DFT results

With LDA, we obtain for TiNbCo4 (F-43m, no. 216) (+1.5% biaxial strain in the (001) plane, other dimensions held) an electronic DOS in a window of about ±0.2 eV centered on the Fermi energy of 1.647 states/eV per atom, a near-E_F spin polarization of -1.72 % and a max. atomic spin moment m_s of 0.141 μ_B.

Calculations on HfSn3O8 (C2/m, no. 12) with r²SCANh yield a calculated minimum direct band gap of 3.278 eV.

With PET-OMat-S (machine-learned potential), we obtain for cubic Ag2O (-0.8% uniaxial strain along [110]) a V/N of 18.6 Å³ per atom. As measured, unstrained Ag2O (Pn-3m) has a volume of 17.98 Å³/atom (diffraction).

With optB88-vdW, we obtain for MgAgAs-type LuAuSn a V/N of 24.6 Å³ per atom. Experimentally, it has a volume of 23.58 Å³/atom (diffraction).

With PET-MAD-S 1.6+D3(BJ) (machine-learned potential), we obtain for MoSSe (P-6m2, no. 187) (+0.8% biaxial strain in the (0001) plane) a strain energy per atom of 1.681 meV atom⁻¹ and a mean in-plane normal stress in the tension-positive convention of 1.710 GPa.

Calculations on Ga4C (P-43m, no. 215) (at 2 GPa) with RPBE yield an electronic DOS in a window of about ±0.2 eV centered on the Fermi energy of 0.322 states/eV per atom.

Calculations on Cu3Te2 (P4mm, no. 99) (+4.5% biaxial strain in the (001) plane, other dimensions held) with PBEsol yield a mean nearest-neighbour (NN) spacing of 2.642 Å, a minimum first-shell coordination distance d_min of Cu of 2.627 Å and a maximum distance from Cu to its first-shell neighbors of 2.953 Å.

Calculations on In5AlP4As2 (Cm, no. 8) with PBE yield a directional harmonic mean hole mass ⟨1/m_h*⟩⁻¹ of 0.130 mₑ.

With PBE+D3, we obtain for SnSi3C4 (P-43m) a V/N of 11.7 Å³ per atom.

Calculations on CuAu-type In0.5Ga0.5As with HSEsol yield a calculated band gap E_g of 0.61 eV. Measurements on In0.5Ga0.5As (alloy, F-43m) find a band gap of 0.72 eV (polycrystal, 300 K, direct, n = 5e16 to 2.5e18 cm-3, photoconductivity).

Calculations on TiSi3O8 (P3m1, no. 156) (+1.5% biaxial strain in the (10-10) plane) with PBEsol yield a V/N of 19.0 Å³ per atom.

Calculations on NaAgO (F-43m) (+1% biaxial strain in the (001) plane) with PBEsol (remark: without LO-TO splitting) yield a top zone-centre optical mode of 244 cm^-1.

With rev-vdW-DF2, we obtain for GeBi2Sb2I2 (R-3m, no. 166) (-0.8% biaxial strain in the (0001) plane) a V/N of 33.2 Å³ per atom.

Calculations on MgInAlO4 (R3m, no. 160) (+1.5% uniaxial strain along [0001]) with SevenNet-l3i5 (machine-learned potential) yield a strain energy per atom of 1.462 meV atom⁻¹ and a uniaxial stress (tension positive) of 2.730 GPa.

Calculations on Sr2RuNbO6 (I4/m, no. 87) (-1.5% biaxial strain in the (001) plane) with rSCAN yield an electronic DOS in a window of about ±0.2 eV centered on the Fermi energy of 0.283 states/eV per atom, a near-E_F spin polarization of -99.70 % and a max. atomic spin moment m_s of 0.818 μ_B.

Calculations on wurtzite MgTe (P6_3mc, no. 186) (+3% biaxial strain in the (10-10) plane, other dimensions held) with PBE yield an ε(0) of 8.5. Experiment gives unstrained MgTe (β, wurtzite, P63mc) a static permittivity of 6.1.